ZrPtS₂Se₂ [P2/m]
functional: optB88-vdW
mh* (harmonic average over directions): 0.544 m₀

Mn6AuGaC2 [P4/mmm], +1% biaxial strain in the (100) plane
functional: optB88-vdW
net magnetization: 1.43 μB/atom

MnZn₄S₅ [P3m1], (11-20)-plane biaxial strain: -0.8%
functional: PBE
mh* (harmonic average over directions): 0.668 m₀
maximum local spin moment: 4.290 μB
strain energy: 1.033 meV/atom
half-trace of the in-plane stress tensor (compression negative): -0.942 GPa

CuAlSb₄O₁₂ [P2/m]
functional: SevenNet-l3i5 (machine-learned potential)
min. optical phonon freq. at Γ (imag. as negative): 69.98 cm-1

titanium dioxide [P3₂21]
functional: PBE0
calculated smallest valence-to-conduction band gap at the same k-point: 5.901 eV
experimental value: TiO2 (anatase, I41/amd): smallest direct gap 3.5 eV

B₄N₃P [Cm]
functional: r2SCAN
cell volume per atom: 7.3 Å³/atom

ScBP₂ [C2/m], keeping the AlBP₂ lattice
functional: PBEsol
DOS near EF (about ±0.2 eV): 0.315 states/eV per atom

Ti₅NbC₃N₃ [Cm], -1.6% [100] uniaxial strain
functional: r2SCAN
calculated band-gap energy: 0.00 eV

GaTe, sheet
functional: PBE
calculated band-gap energy: 1.57 eV

FeCoPtNi [Pmmm]
functional: PBEsol
DOS near EF (about ±0.2 eV): 0.715 states/eV per atom
mean Fermi speed: 3.586 10⁵ m/s
spin polarisation of the electronic states near the Fermi level: -44.08 %
maximum local spin moment: 2.836 μB

Ba₂BiNbO₆ [P4/mmm]
functional: SevenNet-l3i5 (machine-learned potential)
incompressibility: 106 GPa

Pb₃Mg₃Sb₂WO₁₄ [P321]
functional: CHGNet 0.3.0 (machine-learned potential)
min. optical phonon freq. at Γ (imag. as negative): 39.22 cm-1

selenium diiodide [P4₂/mnm]
functional: r2SCAN+D3(BJ)
mh* (harmonic average over directions): 1.327 m₀

NbMoS4 [P-3m1]
functional: PBE+D3(BJ)
cell volume per atom: 17.9 Å³/atom

AlBSb₂ [P-3m1]
functional: PBEsol
DOS near EF (about ±0.2 eV): 0.389 states/eV per atom

lacunar spinel V₄GaS₈ [F-43m]
functional: r2SCAN
cell parameter a: 9.703 Å
volumetric mass density: 3.854 g/cm3
mean nearest-neighbour (NN) spacing: 2.291 Å
experimental value: a = 9.665 Å (295 K, synchrotron powder X-ray diffraction)

Ti3Ru5RhAl3 [P4mm]
functional: PBE
cell volume per atom: 14.1 Å³/atom

Ni₆BSi₂ [P-62m]
functional: PBE
cell parameter a: 6.134 Å
c-axis length: 2.855 Å
volumetric mass density: 7.481 g/cm3
mean nearest-neighbour (NN) spacing: 2.237 Å
shortest bond length from Ni to its first coordination sphere: 2.071 Å
maximum distance from Ni to its first-shell neighbors: 2.855 Å
experimental value: a = 6.105, c = 2.895 Å (Fe2P type)

calcium zirconate [P3m1], (0001)-plane biaxial strain: +2%
functional: PBE
min. optical phonon freq. at Γ (imag. as negative): 155.1 cm-1
average ε∞: 4.615
static refractive index n(0) averaged over directions: 2.148
extraordinary minus ordinary refractive index: -0.080
experimental value: unstrained CaZrO3 (orthorhombic perovskite, Pnma): refractive index 2.06 (at 589 nm, greatest principal value)

lutetium niobate [P2/c], (001)-plane biaxial strain: -0.75%
functional: PBEsol
cell volume per atom: 11.6 Å³/atom

rock salt cadmium oxide
functional: PBE
incompressibility: 127 GPa
experimental value: bulk modulus 148 GPa (monteponite, isothermal)

Ba₂TiMoO₆ [P4/mmm], (001)-plane biaxial strain: -0.5%
functional: PBE
DOS near EF (about ±0.2 eV): 0.259 states/eV per atom
strain energy: 0.786 meV/atom
half-trace of the in-plane stress tensor (compression negative): -1.647 GPa

MgCd₄ZnS₆ [P3m1]
functional: PET-MAD-S 1.6 (machine-learned potential)
VRH shear modulus G: 17.82 GPa
E_VRH: 48.75 GPa
elastic modulus C11: 84.17 GPa
elastic modulus C12: 50.65 GPa
elastic modulus C13: 45.41 GPa
elastic modulus C33: 101.8 GPa

GaAlSb2 [Cm]
functional: PET-OMAD-S (machine-learned potential)
remark: without LO-TO splitting
highest-frequency Γ mode without LO–TO splitting: 239 cm-1

B19 MoIr [Pmma]
functional: TPSS
DOS near EF (about ±0.2 eV): 0.667 states/eV per atom
mean Fermi speed: 5.794 10⁵ m/s

Zr₂CN [C2/c]
functional: PBEsol
cell volume per atom: 12.3 Å³/atom

wurtzite zinc selenide
functional: r2SCAN+rVV10
remark: doubtful: it includes the strain energy of another functional's geometry
E_form: -0.82 eV/atom
experimental value: ZnSe (F-43m): formation enthalpy -163 kJ/mol (298 K)

NaLiTa₂O₆ [Pmm2]
functional: PBE
cell volume per atom: 12.7 Å³/atom

MgZnSe₂ [R-3m]
functional: LDA
remark: doubtful: the gap is so narrow that the bands may be crossed or inverted
calculated band-gap energy: 0.11 eV

Cd₃ZnS₄ [Cm], -2.4% [100] uniaxial strain
functional: HSE06@PBE
calculated smallest valence-to-conduction band gap at the same k-point: 2.234 eV

HfMo₂N₃ [Immm]
functional: LDA
DOS near EF (about ±0.2 eV): 0.456 states/eV per atom

Mg₆GaSb [Pmm2]
functional: PBEsol
volumetric mass density: 3.249 g/cm3
mean nearest-neighbour (NN) spacing: 3.019 Å
cell parameter a: 5.072 Å
cell length b: 6.135 Å
c-axis length: 5.541 Å
⟨d⟩ from the Mg site to its 12 NNs: 3.127 Å